Within rev-vdW-DF2, Mo$_{3}$WTe$_{8}$ (P-6m2, No. 187) is found to have a lattice constant a of 3.535 Å, a lattice constant c of 28.15 Å, a density of 8.136 g/cm³, a mean distance to the nearest neighbour of 2.733 Å, a shortest distance from Mo to its first shell of neighbours of 2.731 Å and a longest distance from Mo to its first shell of neighbours of 2.731 Å.

Ga$_{5}$InN$_{6}$ (Cm, No. 8) was studied in PBEsol, where its lattice constant a equals 11.98 Å, its lattice constant b equals 3.233 Å, its lattice constant c equals 7.707 Å, its density equals 6.312 g/cm³, its mean distance to the nearest neighbour equals 1.955 Å and its β of the conventional cell equals 105.2 °.

AlGa$_{2}$ScO$_{6}$ (R3, No. 146) (ε$_{biax}$ = -1.5% in the (0001) plane) was studied in PBEsol, where its lattice constant a equals 4.966 Å, its lattice constant c equals 13.57 Å, its density equals 5.283 g/cm³, its mean distance to the nearest neighbour equals 1.909 Å, its shortest distance from Ga to its first shell of neighbours equals 1.910 Å and its longest distance from Ga to its first shell of neighbours equals 2.077 Å.

Ruddlesden–Popper Co$_{2}$Sr$_{3}$O$_{5}$Cl$_{2}$ (+0.75% [110] uniaxial strain) was studied in PBE+D3(BJ), where its lattice constant a equals 3.853 Å, its lattice constant c equals 24.00 Å, its density equals 4.957 g/cm³, its mean distance to the nearest neighbour equals 2.248 Å, its shortest distance from Co to its first shell of neighbours equals 1.833 Å and its longest distance from Co to its first shell of neighbours equals 1.942 Å. Measurements on unstrained Co2Sr3O5Cl2 (I4/mmm) find a = 3.891, c = 23.875 Å (diffraction).

Within PBEsol, V$_{3}$ScAs$_{5}$ (P-62m, No. 189) (at a pressure of 4 GPa) is found to have a lattice constant a of 7.835 Å, a lattice constant c of 3.651 Å, a density of 4.897 g/cm³, a mean distance to the nearest neighbour of 2.345 Å, a shortest distance from Sc to its first shell of neighbours of 2.624 Å and a longest distance from Sc to its first shell of neighbours of 2.624 Å.

Within PBEsol, SnGeSi$_{2}$O$_{8}$ (Pm, No. 6) (ε$_{biax}$ = -1.5% in the (001) plane) is found to have a lattice constant a of 4.296 Å, a lattice constant b of 2.824 Å, a lattice constant c of 9.033 Å, a density of 5.690 g/cm³, a mean distance to the nearest neighbour of 1.831 Å and a shortest distance from Si to its first shell of neighbours of 1.786 Å.

MoHfN$_{2}$ (P-6m2, No. 187) (ε$_{biax}$ = -2% in the (0001) plane) was studied in PBEsol, where its lattice constant a equals 2.916 Å, its lattice constant c equals 5.625 Å, its density equals 12.13 g/cm³, its mean distance to the nearest neighbour equals 2.163 Å, its shortest distance from Mo to its first shell of neighbours equals 2.131 Å and its longest distance from Mo to its first shell of neighbours equals 2.131 Å.

Within PBE, fcc molybdenum is found to have a lattice constant a of 4.001 Å, a density of 9.950 g/cm³ and a mean distance to the nearest neighbour of 2.829 Å. Measurements on Mo (Im-3m) find a density of 10.28 g/cm³.